Simulation summary

RPA@r2SCAN run on PbGe3Si2N8 [R-3m, #166] finished: formation energy per atom = 0.04 eV per atom
DFT-PBEsol run on CdHe2TiF6 [Fm-3m, #225] finished: frequency of the lowest Γ-point optical mode (negative values denote imaginary frequencies) = 35.49 cm-1, average electronic part of the relative permittivity = 2.416, orientationally averaged refractive index in the long-wavelength limit = 1.554, optical anisotropy Δn (ne − no) = 0.000
HISS run on Sr2ScNbO6 [C2/m, #12] finished: theoretical direct band gap = 5.348 eV
EAM (force field) run on FePt2Ni [P4/mmm], -2.25% uniaxial strain along [001] finished: elastic strain energy = 1.013 meV atom⁻¹, uniaxial stress (tension positive) = -1.030 GPa
SCAN0 run on MgHgTe2 [I-42d, #122] finished: theoretical VBM–CBM gap = 2.23 eV
hybrid DFT (HSE06) run on m-LaNbO4, under uniaxial strain of +1.6% in the [001] direction finished: theoretical VBM–CBM gap = 5.56 eV [measured: unstrained LaNbO4 (monoclinic fergusonite, C2/c): band gap = 4.35 eV (powder, UV-vis diffuse reflectance)]
hybrid DFT (HSE06) run on BaAuSiGe2 [I4mm, #107] finished: formation energy per atom = -0.43 eV per atom
PET-OMAD-S (machine-learned potential) run on Mg3Zn3Se5Te [P3m1, #156] finished: B0 = 51 GPa